Simulation summary

formula, space group, case, method, remark, result, observed
MgZn2In2O6, "R3m, rhombohedral", "nitrogen replacing oxygen (NO) (next to 1 In and 3 Zn), 16.7% N", r2SCAN+rVV10, "doubtful: the moment doesn't fit the electron count, so bands are partly filled on this k-mesh", theoretical widest gap near the Fermi level 0.575 eV; theoretical gap between filled and empty levels 0.000 eV, -
TiNiGeSi, "Pmn21, orthorhombic", -, MACE-MPA-0 (machine-learned potential), -, lowest optical phonon at the zone centre (negative if imaginary) 82.07 cm⁻¹, -
IrCoAl2, P4/mmm, "(110) surface, 6.2 Å film", PBEsol, -, magnetic moment 0.00 μB per atom, -
B19 TiAu, Pmma, -, PBEsol, -, lattice constant a 4.602 Å; lattice constant b 2.866 Å; lattice constant c 4.925 Å; density 12.52 g/cm³; mean distance to the nearest neighbour 2.793 Å; shortest distance between two atoms 2.793 Å, "a = 4.632, c = 4.886 Å (orthorhombic Pmma, 300 K, x-ray diffraction, on the paper's own axes)"
3R-MoSe2, -, "ultrathin sheet, 3 layers", PBE+D3(BJ), -, hole mass (harmonic mean over directions) 0.949 m_e, -
NbV3O8, "C222, orthorhombic", -, LDA, -, formation energy -2.77 eV per atom, -
ZnSnAs2, "R3m, rhombohedral", "tellurium replacing arsenic (TeAs) (next to 1 Sn and 3 Zn), 1 in 14", r2SCAN, -, density of states within about 0.4 eV of the Fermi level 0.136 states/eV per atom, -
SbGaSe2Te, "Cm, monoclinic", "ultrathin sheet, 1 layer", vdW-DF2, doubtful, ionization energy 4.81 eV, -
BaHg, Pm-3m, "(110) surface, 17.3 Å film", PW91, -, density of states within about 0.2 eV of the Fermi level 0.832 states/eV per atom, -
CdZnSSe, "R3m, rhombohedral", -, MACE-MPA-0 (machine-learned potential), -, volume 24.8 Å³ per atom, -
W4S3Te5, P3m1, "neutral Te vacancy (site 3 of 5), 48-atom cell", rVV10, -, theoretical widest gap near the Fermi level 0.205 eV; theoretical gap between filled and empty levels 0.205 eV, -
SnO2(0001) slab, "P3121, trigonal", 8.3 Å film, HSE06+D3(BJ), -, ionization energy 8.59 eV, "SnO2 (rutile, P42/mnm): ionisation energy 8.5 eV"
Mg8As4BrCl3, "R-3m, rhombohedral", -, r2SCAN, doubtful: it includes the strain energy of another functional's geometry, formation energy -1.12 eV per atom, -
Pd, -, "substitutional platinum dopant (PtPd), 1 in 27", PBE, doubtful, density of states within about 0.4 eV of the Fermi level 1.633 states/eV per atom, -
LaRhO3, Pnma, -, LDA, -, theoretical band gap 0.57 eV, band gap 1.6 eV
Pt2GaSb(100) slab, "Pmn21, orthorhombic", 7.6 Å film, PET-MAD-S 1.6 (machine-learned potential), -, surface energy 1.08 J/m², -